{"formula": "rhombohedral ZrTaCSi", "sg": "R3m", "case": "at 8 GPa", "xc": "DFT (PBE)", "near-Fermi-level density of states (DOS, window half-width ≈ 0.2 eV) [states/eV per atom]": 0.622, "average vF [10⁵ m/s]": 4.194}
{"formula": "cubic InAl3As4", "sg": "P-43m", "xc": "RPBE", "computed band gap Eg [eV]": 1.2}
{"formula": "tetragonal CuS", "sg": "P42/mmc", "case": "at 20 GPa", "measured": "CuS (hexagonal covellite, P63/mmc): highest zone-centre phonon = 474.6 cm⁻¹ (powder, nanostructure, Raman spectroscopy)", "xc": "PET-MAD-S 1.6 (machine-learned potential)", "remark": "without LO-TO splitting", "maximum zone-center phonon frequency (no LO-TO splitting) [cm-1]": 450}
{"formula": "Ga4AlSb5", "sg": "I-4m2", "xc": "rSCAN", "remark": "doubtful: it includes the strain energy of another functional's geometry", "ΔHf [eV/atom]": -0.2}